First-principles data

## cubic perovskite barium ruthenate
HSE03 results
net magnetization: 0.44 μ_B/atom
experiment: saturation moment per atom = 0.16 μB (3C cubic perovskite)

## Sn2GeSiO8 (space group C2/m)
SevenNet-0 (machine-learned potential) results
remark: without LO-TO splitting
maximum zone-center phonon frequency (no LO-TO splitting): 789 1/cm

## ScGe2SbSe5 (space group P3m1, No. 156)
rev-vdW-DF2 results
lattice parameter a: 3.961 angstrom
cell length c: 15.98 angstrom
D_calc: 5.406 g/cm³
mean nearest-neighbour (NN) spacing: 2.744 angstrom

## Ge2As2STe4 (space group R3m, No. 160), +1% (0001) biaxial strain
SCAN results
calculated direct gap Eg,dir: 0.470 eV

## Ag-Cd compound Ag2Cd (space group I4/mmm, No. 139)
DFT (PBEsol) results
N(E) within ~0.2 eV of EF: 0.284 states/eV per atom

## InB4N4P (space group R3m)
DFT-LDA results
N(E) within ~0.2 eV of EF: 0.181 states/eV per atom

## indium gallium arsenide In2GaAs3 (space group P3m1, No. 156)
r2SCAN meta-GGA results
average volume per atom: 26.6 Å³/atom

## ferrous bromide, 2D sheet
DFT-LDA results
net magnetization: 1.33 μ_B/atom

## titanium tin selenide Ti3SnSe8, 2D sheet
DFT (PBEsol) results
remark: doubtful
electron work function: 5.38 eV

## CdNb2Se6 (space group P42/mnm)
DFT (PBE) results
average volume per atom: 26.1 Å³/atom

## MgHg2ZnSe4 (space group C2)
SevenNet-l3i5 (machine-learned potential) results
Hill-averaged shear modulus GH: 15.28 GPa
E_VRH: 41.15 GPa
highest Γ-point phonon frequency of the simulation cell: 274.5 1/cm
energy relative to the ordered Pmm2 structure: 5.673 meV atom⁻¹
Poisson's ratio νH in the Hill approximation: 0.346
longitudinal sound velocity vl (polycrystalline): 3.300 km s⁻¹

## lead titanium tin oxide Pb2TiSnO6 (space group P4mm, No. 99), +1.2% (110) biaxial strain
DFT (PBEsol) results
(110) out-of-plane strain: -0.857 %